DFT results

According to r2SCAN, trigonal HfTiSn2C4 (P3m1) ((11-20) in-plane biaxial strain of -3%, no out-of-plane cell relaxation) has a lowest optical phonon at the zone centre (negative if imaginary) of 57.39 cm⁻¹, a mean electronic relative permittivity of 10.66 and a long-wavelength refractive index (mean over directions) of 3.266.
At the HSE06 level, rhombohedral ZnAl4Sb4S (R3m) (+2.25% shear deformation between [0001] and [1-100]) shows a lowest optical phonon at the zone centre (negative if imaginary) of 38.64 cm⁻¹.
At the PBEsol level, InB4N5 (I-4m2) shows a lowest optical phonon at the zone centre (negative if imaginary) of 130.1 cm⁻¹, a mean electronic relative permittivity of 6.280 and a long-wavelength refractive index (mean over directions) of 2.506.
According to PET-OMat-S (machine-learned potential), cubic NbW (Fd-3m) (uniaxial strain ∥ [001]: -3%) has a lowest optical phonon at the zone centre (negative if imaginary) of 159.8 cm⁻¹.
According to PBEsol, MgCd2Se3 (Cmc21) (-2% biaxial strain in the (001) plane) has a lowest optical phonon at the zone centre (negative if imaginary) of 34.18 cm⁻¹.
At the r2SCAN level, Ga3In2As4Sb (Imm2) shows a lowest optical phonon at the zone centre (negative if imaginary) of 39.04 cm⁻¹.
According to r2SCAN, rutile GeO2 (P42/mnm) (+1.5% shear strain between [001] and [110]) has a lowest optical phonon at the zone centre (negative if imaginary) of 167.0 cm⁻¹, a mean electronic relative permittivity of 4.009 and a long-wavelength refractive index (mean over directions) of 2.002. When unstrained GeO2 (P42/mnm) is measured, the electronic permittivity is 4.1 (in the basal plane). When unstrained GeO2 (tetragonal, rutile, P42/mnm) is measured, the refractive index is 2.05.
At the MACE-MPA-0 (machine-learned potential) level, tetragonal HfMnRu2 (P4/mmm) (in the NbMnRu2 lattice) shows a lowest optical phonon at the zone centre (negative if imaginary) of 129.9 cm⁻¹.
According to PBE0+SOC, Mg2Zn2S3Te (Amm2) has a lowest optical phonon at the zone centre (negative if imaginary) of 53.89 cm⁻¹.
At the EAM (force field) level, Ti5Pt3 (P-4m2) shows a lowest optical phonon at the zone centre (negative if imaginary) of 60.20 cm⁻¹.
At the HISS level, monoclinic Mg2Sc2MoWO8 (C2/m) (15 GPa) (remark: not the ground state) shows a lowest optical phonon at the zone centre (negative if imaginary) of -219.9 cm⁻¹.
At the r2SCAN level, tetragonal vanadium mononitride (I41md) shows a lowest optical phonon at the zone centre (negative if imaginary) of 296.7 cm⁻¹.
According to BEEF-vdW, cubic antiperovskite Ca3GeO (Pm-3m) (-0.75% uniaxial strain along [001]) has a lowest optical phonon at the zone centre (negative if imaginary) of 84.55 cm⁻¹.
At the PET-OMat-S (machine-learned potential) level, hexagonal Ti2GeN (P63/mmc) shows a lowest optical phonon at the zone centre (negative if imaginary) of 101.2 cm⁻¹.
According to PBEsol, Ag2Ir5 (I4/mmm) has a lowest optical phonon at the zone centre (negative if imaginary) of 61.60 cm⁻¹.
According to r2SCAN, trigonal SrYAu2Ga2 (P-3m1) has a lowest optical phonon at the zone centre (negative if imaginary) of 66.47 cm⁻¹.
According to MACE-MPA-0 (machine-learned potential), tetragonal Ba5Sb2OTe (P4/mmm) has a lowest optical phonon at the zone centre (negative if imaginary) of 30.48 cm⁻¹.
According to PBEsol, LaScIn2N4 (C2/m) has a lowest optical phonon at the zone centre (negative if imaginary) of 98.27 cm⁻¹, a mean electronic relative permittivity of 9.874 and a long-wavelength refractive index (mean over directions) of 3.142.
At the r2SCAN level, cubic NbV2 (Fd-3m) shows a lowest optical phonon at the zone centre (negative if imaginary) of 187.4 cm⁻¹.
According to PBEsol, tetragonal InGa4Sb5 (I-4m2) has a lowest optical phonon at the zone centre (negative if imaginary) of 36.45 cm⁻¹.
At the PBEsol level, orthorhombic Fe5Pt (Cmmm) shows a lowest optical phonon at the zone centre (negative if imaginary) of 130.1 cm⁻¹.
At the r2SCAN level, SrCaNI (P63mc) shows a lowest optical phonon at the zone centre (negative if imaginary) of 49.34 cm⁻¹, a mean lattice thermal conductivity at 300 K of 2.926 W/(m K), a lattice thermal conductivity across the c axis at 300 K of 3.312 W/(m K), a lattice thermal conductivity along the c axis at 300 K of 2.156 W/(m K) and a mean lattice thermal conductivity at 300 K with a single isotope of each element of 2.931 W/(m K).
According to PBEsol, tetragonal Ba3CaSe4 (P4/mmm) (uniaxial strain ∥ [110]: -3%) has a lowest optical phonon at the zone centre (negative if imaginary) of 36.80 cm⁻¹, a mean electronic relative permittivity of 5.680 and a long-wavelength refractive index (mean over directions) of 2.383.
According to r2SCAN, AlInWO6 (P312) (+2% biaxial strain in the (10-10) plane, other dimensions held) has a lowest optical phonon at the zone centre (negative if imaginary) of 116.1 cm⁻¹, a mean electronic relative permittivity of 5.340 and a long-wavelength refractive index (mean over directions) of 2.311.
According to PET-OMat-S (machine-learned potential), double perovskite strontium aluminum tantalate (uniaxial strain ∥ [001]: +2.4%) has a lowest optical phonon at the zone centre (negative if imaginary) of -49.87 cm⁻¹.
At the r2SCAN level, orthorhombic Cu2SiSe3 (Imm2) (1 GPa) shows a lowest optical phonon at the zone centre (negative if imaginary) of 51.93 cm⁻¹.
According to PBEsol, MgMnCo2 (P4/mmm) (-0.75% biaxial strain in the (001) plane) has a lowest optical phonon at the zone centre (negative if imaginary) of 195.7 cm⁻¹.
At the PBEsol level, tetragonal MgY2ScC (P4/mmm) shows a lowest optical phonon at the zone centre (negative if imaginary) of 113.9 cm⁻¹.
At the PBEsol level, hexagonal SrIn2Ag3 (P6/mmm) shows a lowest optical phonon at the zone centre (negative if imaginary) of 23.94 cm⁻¹, a resistivity from phonons at 300 K (in the basal plane) of 32.02 μΩ cm, a resistivity from phonons at 300 K (along c) of 17.23 μΩ cm, an electron-phonon coupling constant λ of 0.518 and an electrons' mean free path at 300 K of 6.461 nm.
According to PET-OMat-S (machine-learned potential), Hf2ZrIr6Pt3 (C2/m) (-1.5% biaxial strain in the (001) plane) has a lowest optical phonon at the zone centre (negative if imaginary) of 86.55 cm⁻¹.
At the PET-OMAD-S (machine-learned potential) level, tetragonal Ga2ZnGeN4 (I-4) shows a lowest optical phonon at the zone centre (negative if imaginary) of 170.7 cm⁻¹.
At the HSE06+D3(BJ) level, hexagonal MoSTe (P-6m2) shows a lowest optical phonon at the zone centre (negative if imaginary) of 41.68 cm⁻¹.